* LiRhSnO4 (space group Imma): r2SCAN volume per atom 11.7 Å³ per atom
* B2O3 (space group I213): HSE06 volume per atom 43.9 Å³ per atom; vs experiment: B2O3 (P3121): volume = 9.05 Å³/atom (diffraction)
* MgMn2ReO6 (space group R3): r2SCAN+U ΔEf -2.15 eV/atom
* NbSeCl (space group P63mc): r2SCAN+rVV10 net magnetization 0.00 μB per atom
* Li2BeP4O12 (space group P-421c): DD-RSH-CAM calculated DD-RSH-CAM minimum direct gap minus fundamental gap 0.01 eV
* Li5Ni2F12 (space group R3): r2SCAN+U theoretical density 3.48 g cm⁻³
* MnInBi2 (space group I-42d), transition: Curie: r2SCAN linear response mean-field Curie temperature from linear-response theory 793 K, θCW (linear response) 793 K, energy width of the spin-wave dispersion from a linear-response (LR) calculation 172 meV
* RbLi2SbS4 (space group I-42m): r2SCAN calculated electronic band gap 2.60 eV
* Pa4Ta4N11 (space group Pm): r2SCAN ΔEf -1.52 eV/atom
* Lu3MgN (space group Pm-3m): r2SCAN theoretical density 8.86 g cm⁻³, cohesive energy (E_coh) 4.71 eV/atom, electronic density of states at the Fermi level N(EF) 0.70 per eV per atom
* Tl2VO3 (space group I4mm): r2SCAN+rVV10 net magnetization 0.00 μB per atom
* NaAlSBr2 (space group Ima2): r2SCAN calculated electronic band gap 4.04 eV
* CdB2O4 (space group C2/c): HSE06 calculated electronic band gap 5.24 eV
* VCo2Zn (space group Fm-3m): r2SCAN energy gain of the FM state over the most stable alternative spin configuration -87 meV per magnetic atom
* Li5AlTe4 (space group P21/m): PBE+D3 volume per atom 22.9 Å³ per atom
* vaterite-type YBO3 (space group C2/c): diffusion Monte Carlo on cohesion (with LDA's fixed nodes, against r2SCAN) change in cohesive energy on going from DFT to diffusion QMC 0.11 eV/atom
* SrF2 (space group P-62m): r2SCAN0 calculated electronic band gap 10.37 eV
* rock-salt SnSe: HSE06 with spin-orbit coupling HSE06 direct–fundamental gap difference including SOC 0.00 eV, HSE06 energy gap without minus with spin-orbit interaction -0.21 eV
* MoSeI (space group F-43m): r2SCAN volume per atom 24.9 Å³ per atom
* KPtAs (space group P213): r2SCAN theoretical density 6.86 g cm⁻³, E_hull (compound itself excluded from the hull) -71 meV/atom, cohesive energy (E_coh) 3.79 eV/atom, electronic density of states at the Fermi level N(EF) 0.19 per eV per atom
* Sc3Pt4Al (space group P63/mmc): PBE calculated electronic band gap 0.00 eV
* Ta2TcFe (space group Fm-3m): PBE theoretical density 13.95 g cm⁻³, E_hull (compound itself excluded from the hull) 62 meV/atom, cohesive energy (E_coh) 7.31 eV/atom, electronic density of states at the Fermi level N(EF) 0.55 per eV per atom
* K2HfSe3 (space group Cmcm): PBE theoretical density 4.12 g cm⁻³, cohesive energy (E_coh) 4.01 eV/atom
* K3Fe4Cl12 (space group P1): r2SCAN+U+rVV10 volume per atom 23.7 Å³ per atom